YGa3O6 (Pna21) / r2SCAN meta-GGA / cell volume per atom 12.4 Å³ per atom
CaAlO5As (C2/c) / r2SCAN+rVV10 / cell volume per atom 11.2 Å³ per atom
RuWHf (Pmma) / r2SCAN meta-GGA / cell volume per atom 16.5 Å³ per atom
Fe2TiS4 (P-3m1) / r2SCAN meta-GGA / cell volume per atom 19.7 Å³ per atom
Cr6NiMgLi6O14 (R-3) / r2SCAN+U / cell volume per atom 8.8 Å³ per atom
Pd14Co2S7 (Fmm2) / r2SCAN meta-GGA / cell volume per atom 15.5 Å³ per atom
dicopper selenide (P-1), no spin / r2SCAN+rVV10 / cell volume per atom 16.2 Å³ per atom [measured: Cu2Se (F-43m): volume 16.60 Å³/atom (diffraction)]
Li6NI3 (Fm-3m) / r2SCAN meta-GGA / cell volume per atom 21.8 Å³ per atom
iron trialuminide (P4/mmm) / r2SCAN meta-GGA / cell volume per atom 13.6 Å³ per atom
IrNiSr2O6 (C2/m) / r2SCAN+U / cell volume per atom 12.2 Å³ per atom
Fe2SBr2 (Pnma) / r2SCAN+rVV10 / cell volume per atom 24.5 Å³ per atom
ZrPd2CoO6 (P1) / r2SCAN meta-GGA / cell volume per atom 11.1 Å³ per atom
CoLa2N2 (I4/mmm) / r2SCAN+rVV10 / cell volume per atom 17.0 Å³ per atom
MnTaSi2 (Cmmm) / r2SCAN meta-GGA / cell volume per atom 13.3 Å³ per atom
Sc3CuO6 (Pbam) / r2SCAN meta-GGA / cell volume per atom 11.4 Å³ per atom
Al9Ga6NiSc16 (Fm-3m) / r2SCAN meta-GGA / cell volume per atom 18.8 Å³ per atom